[DFT-PBEsol] MgRuGa [Pmmm], +1.6% biaxial strain in the (100) plane (remark: without LO-TO splitting): top zone-centre optical mode = 305 cm-1
[DFT-PBEsol] Pb₇Se₅Te₂ [R3̄m]: V/N = 29.8 Å³/atom
[LC-ωPBE+SOC] Br₆CaK₂Pb [R3] (remark: without LO-TO splitting): top zone-centre optical mode = 181 cm-1
[DFT (LDA)] Ge₂Si₄TaTi₂ [C222]: near-Fermi-level density of states (DOS, window half-width ≈ 0.2 eV) = 0.309 states/eV per atom
[DFT-r2SCAN] AgGdO [P4/nmm]: near-Fermi-level density of states (DOS, window half-width ≈ 0.2 eV) = 0.102 states/eV per atom, DOS spin polarization near EF = -0.80 %, isotropic shear modulus μ (Hill approximation) = 29.35 GPa, aggregate Young's modulus Y (VRH) = 77.67 GPa, C11 = 131.4 GPa, C12 = 61.66 GPa
[SevenNet-0 (machine-learned potential)] Y2Rh [Fm-3m]: V/N = 26.7 Å³/atom
[HISS] SrAg2GaSn [I4mm]: calculated band gap = 0.00 eV
[DFT-r2SCAN] SnTe₂Zn [R3̄m]: V/N = 27.6 Å³/atom
[SevenNet-l3i5 (machine-learned potential)] Fe₂W [Fd3̄m]: E_f = -0.08 eV/atom
[DFT-r2SCAN] RbHS (rubidium bisulfide) [Cmcm], at 1.5 gigapascals: static εr = 5.3
[PET-OMat-S (machine-learned potential)] Bi₂SnZn [I4̄2d], ε_[001] = +1.5%, uniaxial (remark: without LO-TO splitting): top zone-centre optical mode = 160 cm-1
[DFT-PBEsol] TiSi4C5 [I-4], +3.6% biaxial strain in the (001) plane: V/N = 11.2 Å³/atom
[DFT-r2SCAN] Rh3Sn [P63/mmc], on the lattice of Ni3Sn: electron-phonon resistivity at 300 K = 15.1 uOhm cm
[mBEEF] Rh₅Zn [P4/mmm], +2.4% biaxial (001) strain at constant perpendicular cell length: near-Fermi-level density of states (DOS, window half-width ≈ 0.2 eV) = 1.235 states/eV per atom, elastic strain energy = 25.58 meV per atom, mean in-plane stress (negative in compression) = 12.37 GPa
[r²SCAN+rVV10] ZrTe2 [R-3m], -0.5% biaxial strain in the (0001) plane: V/N = 32.0 Å³/atom
[DFT-HSE06] TiRu2Ge [Fm-3m], +3.6% shear strain between [110] and [001] (remark: without LO-TO splitting): top zone-centre optical mode = 276 cm-1
[DFT-PBEsol] Ge₂Ni₂PdRh [P4mm]: wavenumber of the lowest-lying optical phonon at the Brillouin zone centre (negative if imaginary) = 107.6 cm-1, phonon-limited in-plane resistivity ρab at room temperature = 20.67 uOhm cm, c-axis electron-phonon resistivity at room temperature = 20.46 uOhm cm, λe-ph = 0.214, conduction-electron mean free path at room temperature = 8.365 nm
[DFT-r2SCAN] TiZnGa [P-6m2]: wavenumber of the lowest-lying optical phonon at the Brillouin zone centre (negative if imaginary) = 85.17 cm-1, phonon-limited in-plane resistivity ρab at room temperature = 62.27 uOhm cm, c-axis electron-phonon resistivity at room temperature = 16.69 uOhm cm, λe-ph = 0.261, conduction-electron mean free path at room temperature = 7.157 nm
[DFT (LDA)] AgAlBaMg₂ [I4mm]: E_f = -0.17 eV/atom
[DFT-PBEsol] calcium metagermanate perovskite [Pnma], ε_[001] = +0.5%, uniaxial: V/N = 10.4 Å³/atom [experimental value: unstrained CaGeO3 (Pnma): volume = 10.32 Å³/atom (diffraction)]
[DFT-PBEsol] SnCoGe [F-43m] (remark: doubtful): average Fermi velocity = 5.881 10⁵ m/s
[DFT-HSE06] Ba₃O₈Sb₂ [R3̄m]: V/N = 17.6 Å³/atom
[DFT-HSE06] CoGe₂ (cobalt digermanide) [Cmce], +3% equibiaxial strain in (100): V/N = 14.4 Å³/atom
[rVV10] ordered HfS₁.₇₅Te₀.₂₅ [Pm]: B0 = 36 GPa
[MACE-MPA-0 (machine-learned potential)] V₃W₅ [P4/mmm]: isotropic shear modulus μ (Hill approximation) = 97.85 GPa, aggregate Young's modulus Y (VRH) = 265.5 GPa, C11 = 484.7 GPa, C12 = 207.1 GPa, C13 = 222.5 GPa, C33 = 503.1 GPa
[DFT-r2SCAN] GePbSi₂Sn₄ [Cm]: lattice constant a = 14.55 Å, cell length b = 4.356 Å, c-axis length = 7.673 Å, crystallographic density Dx = 5.620 g/cm^3, average nearest-neighbor distance ⟨dNN⟩ = 2.598 Å, cell angle beta (conventional cell) = 99.91 deg
[r²SCAN+SOC] Si2CGe [P3m1]: V/N = 15.2 Å³/atom
[DFT (LDA)] RbNaO [F-43m] (remark: doubtful: the cell is unstable against strain in DFT): C11 = 77.58 GPa, C12 = 20.21 GPa, C44 = -17.92 GPa
[DFT-PBEsol] Ca4NSbTe [Cmcm]: CBM effective mass = 0.28 m0
[HSE12s] ordered Rh₂Ga₀.₅Al₀.₅Sn [Pmmm]: calculated band gap = 0.00 eV
[DFT-r2SCAN] AlCo₃W₂ [Cmmm] (remark: doubtful: a missing or small moment may come from starting with too little spin, or none): near-Fermi-level density of states (DOS, window half-width ≈ 0.2 eV) = 0.625 states/eV per atom
[PET-OMAD-S (machine-learned potential)] Cd₇STe₆ [R3̄m]: C44 = 30.81 GPa, Hill-averaged Poisson ratio = 0.327, longitudinal sound speed in the polycrystalline material = 3.399 km s⁻¹, polycrystalline transverse sound velocity = 1.725 km s⁻¹, Debye temperature ΘD from the average sound velocity = 194.6 K